Simulation summary

AlPd2Sr (Pmmn, #59) was studied in GGA-PBEsol, where its volume equals 22 A^3/atom.
Within GGA-PBEsol, ZnAuNi2 (P4/mmm, #123) is found to have a volume of 13 A^3/atom.
Within HSE06 hybrid DFT, LaSb2O4Cl (P4/mmm, #123) is found to have a volume of 17 A^3/atom.
Within r2SCAN meta-GGA, Y5LaP6 (C2/m, #12) is found to have a volume of 24 A^3/atom.
Within GGA-PBEsol, Pd2La2Ca (P4/mbm, #127) is found to have a volume of 26 A^3/atom.
TiTa2Ba3O9 (P-3m1, #164) was studied in HSE06 hybrid DFT, where its volume equals 13 A^3/atom.
Within r2SCAN meta-GGA, AlPtTa (F-43m, #216) is found to have a volume of 18 A^3/atom.
NiIrHf (P2_1/m, #11) was studied in GGA-PBEsol, where its volume equals 15 A^3/atom.
ordered Cd0.6Hg0.4Se0.4Te0.6 (Cm, #8) was studied in GGA-PBEsol, where its volume equals 32 A^3/atom.
Within PET-OMAD-S (machine-learned potential), ordered Mg0.25Zn0.75MoO4 (C2, #5) is found to have a volume of 11 A^3/atom.
Within r2SCAN meta-GGA, InAl2YN4 (P2/m, #10) is found to have a volume of 11 A^3/atom.
Within GGA-PBEsol, Ba7SrIr2S12 (R32) is found to have a volume of 26 A^3/atom.
Within GGA-PBEsol, Y3Sb2Te (P-3m1, #164) is found to have a volume of 29 A^3/atom.
Zr2BN (Cmcm, #63) was studied in r2SCAN meta-GGA, where its volume equals 13 A^3/atom.
ordered Ba0.5Sr0.5RuO3 (P6_3/mmc, #194) was studied in r2SCAN meta-GGA, where its volume equals 13 A^3/atom.
Within GGA-PBEsol, Ga2Al2ZnPd3Sr2 (I2_12_12_1, #24) is found to have a volume of 20 A^3/atom.
Within MS-PBEl, In2ZnPdIr2Ti2Hf (Amm2, #38) is found to have a volume of 17 A^3/atom.
Within HSE06 hybrid DFT, Li3TaO4 (C2/m) is found to have a volume of 9 A^3/atom. In experiments on Li3TaO4 (C2/c), the volume is 9.43 Å³/atom (293 K, diffraction).
Within HSE06+D3, MgB2F8 (C2/m, #12) (remark: doubtful) is found to have a volume of 12 A^3/atom.
Within r2SCAN+D3(BJ), PtTiY (P-62m, #189) is found to have a volume of 20 A^3/atom.
ZnLiCl3 (C2/m, #12) was studied in vdW-DF-cx, where its volume equals 23 A^3/atom.
Within MACE-MPA-0 (machine-learned potential), CoCuSn3 (P63mc) is found to have a volume of 20 A^3/atom.
Within GGA-PBEsol, K2RbBr3 (P-3m1, #164) is found to have a volume of 37 A^3/atom.
chalcopyrite silver gallium telluride was studied in PET-OMat-S (machine-learned potential), where its volume equals 32 A^3/atom. Experimentally, it has a volume of 29.51 Å³/atom (diffraction).